Calculated properties

PET-MAD-S 1.6 (machine-learned potential) predicts that SnSi4C3Ge2 [R3m, no. 160] has a C44 of 45.49 GPa.
LAK predicts that NbCo2 [P-3m1, no. 164] has an electronic density of states at the Fermi level N(EF) of 0.889 states/eV per atom, a ⟨vF⟩ of 3.935 10⁵ m/s, a spin polarization around the Fermi energy of -36.11 % and a largest local magnetic moment (spin contribution) of 1.860 Bohr magnetons.
PBE predicts that monoclinic HfO2 has an electron effective mass of 1.29 m0.
LDA gives Sn3Pb3Si2 [Pmm2, no. 25] (at 0.5 GPa) a density of electronic states g(E) within roughly 0.2 eV on either side of the Fermi level of 0.187 states/eV per atom.
PBEsol predicts that InGaPSb [Pmm2] has a mean atomic volume of 26.8 Å³/atom.
PBE gives WC-type MoC a wavenumber of the lowest-lying optical phonon at the Brillouin zone centre (negative if imaginary) of 516.5 cm^-1.
rev-vdW-DF2 gives WCrTe4 [P-6m2] (-1.2% biaxial strain in the (0001) plane) a mean atomic volume of 25.1 Å³/atom.
PBE+U predicts that BaScCo2O5 [P4/nmm, no. 129] has a magnetic moment of 0.11 μB per atom.
rVV10 gives AlP [R-3m, no. 166] a mean atomic volume of 21.7 Å³/atom.
PET-OMAD-S (machine-learned potential) gives VNbC2 [P4/mmm, no. 123] a mean atomic volume of 10.0 Å³/atom.
PW91 gives LaMn4Zn8 [I4/mmm, no. 139] (on the lattice of LaMn4Al8) a magnetic moment of 0.82 μB per atom.
WC gives Ge3Si3N8 [Pm, no. 6] an electron effective mass of 0.42 m0.
HSE06 gives trigonal Se [P3221, no. 154] a calculated lowest direct bandgap of 1.147 eV. When it is measured, the smallest direct gap is 1.95 eV (at an unstated temperature).
GW (G0W0 from PBE) gives AlN [P63/mmc] (+1.5% uniaxial strain along [11-20]) a calculated lowest direct bandgap of 6.547 eV. As measured, AlN (F-43m) has a smallest direct gap of 5.93 eV (film, spectroscopic ellipsometry).
PBEsol predicts that HfGe2SiO8 [Cmmm, no. 65] has an incompressibility of 236 GPa.
r2SCAN gives SnZnO2 [P3m1, no. 156] a hole effective mass (harmonic mean over directions) of 0.805 m0.